Computed values

Calculations on RbLi2MnCl6 (P1, no. 1) with r2SCAN+U+rVV10 shifted to the HSE06 gap yield a refractive index at long wavelengths of 1.86, an electronic permittivity of 3.45, a refractive index at 589 nm of 2.31, a birefringence at long wavelengths of 0.225, a birefringence at 589 nm of 0.235 and an onset of direct absorption at 1 per μm of 2.06 eV. Calculations on C15H11AgCl3N5O3 (P-1, no. 2) with r2SCAN+rVV10 shifted to the HSE06 gap yield a refractive index at long wavelengths of 1.85, an electronic permittivity of 3.41, a refractive index at 589 nm of 1.91, a birefringence at long wavelengths of 0.329, a birefringence at 589 nm of 0.381 and a Abbe number of 16. With r2SCAN shifted to the HSE06 gap, we obtain for potassium metavanadate (P2_1/m, no. 11) a refractive index at long wavelengths of 1.78, an electronic permittivity of 3.16, a refractive index at 589 nm of 1.83, a birefringence at long wavelengths of 0.190, a birefringence at 589 nm of 0.221 and a Abbe number of 22. When KVO3 (Pbcm) is measured, the refractive index is 1.901 (at 589 nm, greatest principal value) and the size of the birefringence is 0.142. Calculations on barium titanium sulfide (Cmc2_1, no. 36) with r2SCAN shifted to the HSE06 gap yield a refractive index at long wavelengths of 2.97, an electronic permittivity of 8.79, a refractive index at 589 nm of 2.78, a birefringence at long wavelengths of 0.530, a birefringence at 589 nm of 0.603 and an onset of direct absorption at 1 per μm of 1.26 eV. Experiment gives BaTiS3 (P63/mmc) a refractive index of 3.37 (along c, polarised FTIR with ellipsometry). Experiment gives BaTiS3 (hexagonal, P63cm) a size of the birefringence of 0.76 (single crystal, maximum value). Calculations on ordered Ge0.75Si0.25Te (Pmn2_1, no. 31) with r2SCAN+rVV10 shifted to the HSE06 gap yield a refractive index at long wavelengths of 7.29, an electronic permittivity of 53.2, a refractive index at 589 nm of 3.66, a birefringence at long wavelengths of 2.611, a birefringence at 589 nm of 3.984 and an onset of direct absorption at 1 per μm of 0.55 eV. With r2SCAN shifted to the HSE06 gap, we obtain for KPdAlF6 (P312, no. 149) a refractive index at long wavelengths of 1.44, an electronic permittivity of 2.08, a refractive index at 589 nm of 1.45, a birefringence at long wavelengths of 0.046, a birefringence at 589 nm of 0.052 and a Abbe number of 52. Calculations on Zn3PAt3 (Pm, no. 6) with r2SCAN+rVV10 shifted to the HSE06 gap yield a refractive index at long wavelengths of 2.53, an electronic permittivity of 6.40, a refractive index at 589 nm of 2.78, a birefringence at long wavelengths of 0.051, a birefringence at 589 nm of 0.064 and an onset of direct absorption at 1 per μm of 2.24 eV. Calculations on VOF (P21/c) with r2SCAN+U shifted to the HSE06 gap yield a refractive index at long wavelengths of 2.13, an electronic permittivity of 4.53, a refractive index at 589 nm of 2.39, a birefringence at long wavelengths of 0.241, a birefringence at 589 nm of 0.501 and an onset of direct absorption at 1 per μm of 2.52 eV. Calculations on Cs2NaInBi2 (Ibam, no. 72) with r2SCAN+rVV10 shifted to the HSE06 gap yield a refractive index at long wavelengths of 3.11, an electronic permittivity of 9.65, a refractive index at 589 nm of 3.62, a birefringence at long wavelengths of 0.304, a birefringence at 589 nm of 0.803 and an onset of direct absorption at 1 per μm of 1.01 eV. With r2SCAN+rVV10 shifted to the HSE06 gap, we obtain for Sr3Ga2P4 (Pnnm, no. 58) a refractive index at long wavelengths of 2.90, an electronic permittivity of 8.43, a refractive index at 589 nm of 3.26, a birefringence at long wavelengths of 0.146, a birefringence at 589 nm of 0.403 and an onset of direct absorption at 1 per μm of 1.46 eV. Calculations on Rb3W2Cl9 (P6_3/mmc, no. 194) with r2SCAN+U+rVV10 shifted to the HSE06 gap yield a refractive index at long wavelengths of 1.92, an electronic permittivity of 3.67, a refractive index at 589 nm of 1.98, a birefringence at long wavelengths of 0.071, a birefringence at 589 nm of 0.110 and a Abbe number of 16. Calculations on K2MnU3O11 (R-3c, no. 167) with r2SCAN+U shifted to the HSE06 gap yield a refractive index at long wavelengths of 2.12, an electronic permittivity of 4.50, a refractive index at 589 nm of 2.22, a birefringence at long wavelengths of 0.033, a birefringence at 589 nm of 0.016 and a Abbe number of 14.